Li5Ca7Sn11 (Cmcm): calculated and measured properties

Volume: calculated: r2SCAN meta-GGA 27.38 Å³/atom | lab: 27.36 Å³/atom (293 K, diffraction)